DFT results

| formula | space group | case | theory | remark | result | observed |
|---|---|---|---|---|---|---|
| NaScSSe | P3m1 | - | r²SCAN | - | calculated min. direct gap 2.555 eV | - |
| 1T-HfS2 | P-3m1 | +0.75% uniaxial strain along [11-20] | PET-OMat-S+D3(BJ) (machine-learned potential) | - | V/N 22 Å³ per atom | - |
| orthorhombic Al3Pd5 | #65 | - | r²SCAN | - | ρ(300 K) 12 μΩ cm | - |
| tetragonal GaZrSi2 | #139 | - | HSE06 | - | compression modulus 116 GPa | - |
| monoclinic CuScCaTe3 | #11 | - | HISS+SOC | - | calculated min. direct gap 1.065 eV | - |
| tetragonal GaInNa2Te4 | #82 | - | r²SCAN | - | volumetric mass density 4.256 g/cm³; nearest-neighbor distance averaged over all atoms 2.769 Å; lattice constant a 7.183 Å; lattice parameter c 11.21 Å; Te-site bond length averaged over the 4 nearest neighbours 2.912 Å | - |
| monoclinic VTi2C2N | #12 | - | SOGGA11 | - | density of states within about 0.4 eV of the Fermi energy 0.447 states/eV per atom | - |
| tetragonal Ga2In | #139 | - | r²SCAN | - | enthalpy of formation 0.1 eV per atom | - |
| monoclinic Pt3PdGe4 | #6 | - | PET-MAD-S 1.6 (machine-learned potential) | - | V/N 16 Å³ per atom | - |
| Sr2ScLaIr | P4/mmm | - | r²SCAN | - | volumetric mass density 4.805 g/cm³; nearest-neighbor distance averaged over all atoms 3.077 Å; lattice constant a 5.909 Å; lattice parameter c 5.456 Å; Sc-site bond length averaged over the 12 nearest neighbours 4.074 Å | - |
| GaAlSb2 | P21/m | - | MS2 | doubtful | effective mass of electrons 0.20 m_e | - |
| GaInO3 II | - | under +1.5% shear between [0001] and [11-20] | r²SCAN | without LO-TO splitting | ω_max(Γ) 674 cm^-1 | - |
| FePtRhGe | F-43m | - | r²SCAN | - | V/N 14 Å³ per atom | - |
| Rh6CuNiAl4 | I4/mmm | -1.5% biaxial strain in the (100) plane | PBEsol | - | lowest q = 0 optical phonon frequency ν_opt (minus sign if imaginary) 64.52 cm^-1 | - |
| Z-phase CrNbN | - | -1% uniaxial deformation along [001] | PBEsol+DMFT | - | maximum long-time d-shell magnetic moment in the paramagnetic phase 0.094 μ_B; max. d-shell μ_inst 1.912 μ_B; mass enhancement factor 1.216 | - |
| orthorhombic Sn2Cu2AuAg3 | #38 | - | HISS | - | V/N 18 Å³ per atom | - |
| SiSn | Cm | at 3 GPa | PBEsol | without LO-TO splitting | ω_max(Γ) 476 cm^-1 | - |
| Y2PtAu | Fm-3m | - | PET-OMAD-S (machine-learned potential) | - | GH 37.72 GPa; E_VRH 101.0 GPa; elastic modulus C11 149.1 GPa; elastic modulus C12 82.52 GPa; elastic modulus C44 40.99 GPa; Voigt-Reuss-Hill Poisson ratio ν_VRH 0.339 | - |
| InAlSb2 | Pmm2 | - | r²SCAN | without LO-TO splitting | ω_max(Γ) 323 cm^-1 | - |
| cubic Cu3HfS4 | #215 | - | PBEsol | - | longitudinal sound velocity vl (polycrystalline) 3.510 km/s; polycrystalline shear wave velocity 1.931 km/s; ΘD (elastic) 234.8 K | - |
| PbHf2C MAX phase | - | - | r²SCAN | - | lowest q = 0 optical phonon frequency ν_opt (minus sign if imaginary) 44.73 cm^-1 | - |
| tetragonal CdRb2F4 | #139 | (001)-plane biaxial strain: -0.8% | SevenNet-0 (machine-learned potential) | - | V/N 20 Å³ per atom | - |
| rhombohedral Al2GaBSb4 | #160 | - | PET-OMat-S (machine-learned potential) | - | V/N 27 Å³ per atom | - |
| triclinic Co4Sb3AsS4 | #1 | - | HSE06 | - | frequency of the highest optical mode at Γ in the computed cell 396.2 cm^-1; E_mix (ref. CoAsS and CoSbS, both Pca21) 18.21 meV atom⁻¹ | - |
| orthorhombic Zn3TeS2 | #24 | (001)-plane biaxial strain: +1% | PBEsol | without LO-TO splitting | ω_max(Γ) 317 cm^-1 | - |
| orthorhombic Zn3SSeTe | #44 | - | sX-LDA | - | calculated min. direct gap 1.847 eV | - |
| trigonal PbK2Se2 | #164 | - | HSE06 | - | enthalpy of formation -0.9 eV per atom | - |
| monoclinic WF5 | #15 | +2.4% biaxial strain in (001), no Poisson relaxation | r²SCAN+rVV10 | - | lowest q = 0 optical phonon frequency ν_opt (minus sign if imaginary) 64.23 cm^-1 | - |
| scheelite NbYO4 | - | under uniaxial strain of +1.5% in the [001] direction, other dimensions fixed | r²SCAN | without LO-TO splitting | ω_max(Γ) 800 cm^-1 | unstrained NbYO4 (M fergusonite (monoclinic), C2/c): highest zone-centre phonon 832 cm⁻¹ (Raman-active modes only, Raman spectroscopy) |
| monoclinic Lu2Si2O7 | #12 | - | HSE06 | - | V/N 13 Å³ per atom | volume 12.51 Å³/atom (293 K, diffraction) |
| orthorhombic SiSe2 | #72 | 2 GPa | rev-vdW-DF2 | doubtful: two programs disagree under rev-vdW-DF2 | calculated min. direct gap 1.494 eV | - |
| orthorhombic VW3Se4Te4 | #25 | - | rVV10 | - | compression modulus 44 GPa | - |